DFT results

Within GW (G0W0@r2SCAN), LiInI4O12 (P-1) is found to have a computed energy gap of 5.3 eV. In experiments on LiInI4O12 (P-1), the band gap is 4.27 eV (optical diffuse reflectance).

A neutral N vacancy in MgCoNi2N (P4/mmm) (30-atom supercell) was studied in HSE, where its N(E) within ~0.4 eV of E_F equals 0.186 states/eV per atom, its spin polarization around the Fermi energy equals -21.53 %, its net magnetic moment of the simulation cell (spin only) equals 11.37 μ_B and its max. atomic spin moment m_s equals 1.861 μ_B.

A C substitutional on B (site 1 of 3) in NbW2MoB4 (Amm2) (1 out of 12) was studied in PET-OMat-S (machine-learned potential), where its substitutional energy equals 2.3 eV.

Mn substituting for Mo (next to 6 Al and 8 Mo) in Mo4Al3 (I4/mmm) (1 in 20) was studied in MACE-MPA-0 (machine-learned potential), where its substitutional energy equals 0.3 eV.

A Mo substitutional on Mn in MnIr3 (P-6m2) (1 out of 9) was studied in HSE, where its N(E) within ~0.4 eV of E_F equals 0.678 states/eV per atom.

The (110) surface of β-TaNO (P21/c) (7.0 Å thick) was studied in GGA-PBEsol, where its computed energy gap equals 1.7 eV. As measured, bulk TaNO (P21/c) has a band gap of 2.5 eV (approximate value).

The (010) surface of YC (C2/m) (8.7 Å film) was studied in HSE, where its N(E) within ~0.2 eV of E_F equals 0.610 states/eV per atom.

Within LDA, the (010) surface of AgBi2O3F (P21/m) (3.5 Å thick) is found to have a conduction band minimum below the vacuum level of 2.8 eV.

As substituting for Co in L12 TaCo3 (Pm-3m) (1 in 24) was studied in r²SCAN, where its N(E) within ~0.4 eV of E_F equals 0.697 states/eV per atom.

Within r²SCAN, RbInSe2 (C2/m) is found to have a computed energy gap of 1.6 eV.

Within HSEsol, a film with its surfaces parallel to the (010) planes of BeZnS2 (slab thickness ca. 7 Å, Miller indices {110} in the underlying cubic lattice, Te substitution at the outermost S positions) is found to have a computed energy gap of 2.7 eV.

A Pb substitutional on Ag (next to 8 Ag and 4 Ga) in Ag6GaSn (P4/mmm) (1 out of 24) was studied in HSE (remark: doubtful: it includes the strain energy of another functional's geometry), where its substitutional energy equals 0.7 eV.

An Al substitutional on B (site 3 of 4) in Ga2B4As3Sb3 (P3m1) (1 out of 12) was studied in r²SCAN, where its substitutional energy equals 0.1 eV.

Within GGA-PBEsol, a neutral Rh-on-Si antisite in EuRhAl4Si2 (P4/mmm) (32-atom cell, from the pure elements) is found to have an E_form of -1.2 eV.

Within HISS, a film with its surfaces parallel to the (11-20) planes of CaLa2Ir (~8 Å thick, indexed on the ordered crystal's axes) is found to have a work function of 2.9 eV.

Within PBEsol+D3(BJ), In3Ga2As2Sb3 (C2) (remark: doubtful: it includes the strain energy of another functional's geometry) is found to have an E_f of -0.1 eV atom⁻¹.

The (100) surface of LaNiAs2 (P4/nmm) (7.9 Å thick) was studied in HSE, where its work function equals 3.6 eV.

Within r²SCAN, the (11-20) surface of Ta3AsP2 (P-6m2) (6.6 Å thick) (remark: doubtful: the gap is so narrow that the bands may be crossed or inverted) is found to have a computed direct band gap of 0.357 eV.

Neutral Y on the Al site in YAlSn2 (P4/mmm) (32-atom host supercell, chemical potentials taken from the elemental phases) was studied in r²SCAN (remark: doubtful), where its E_form equals -1.1 eV.

Within r²SCAN, TiNbCoSi2 (C2/m) is found to have a volume of 14 Å3/atom.

Within rev-vdW-DF2, IrCo (R3m) (remark: not the ground state) is found to have a N(E) within ~0.4 eV of E_F of 1.295 states/eV per atom, a spin polarization around the Fermi energy of -16.34 % and a max. atomic spin moment m_s of 1.596 μ_B.

Se substituting for P (site 2 of 2) in La6As2P3S (P-1) (1 in 9) was studied in LDA, where its N(E) within ~0.4 eV of E_F equals 0.236 states/eV per atom.

Within MACE-MPA-0 (machine-learned potential), Mn substituting for Pt (site 1 of 2) in Ba6Pt2PdAu (R3) (1 in 6) is found to have a substitutional energy of 3.1 eV.

A neutral C interstitial in YNiP (P63/mmc) (36-atom host supercell, chemical potentials taken from the elemental phases) was studied in MACE-MPA-0 (machine-learned potential), where its E_form equals 1.8 eV.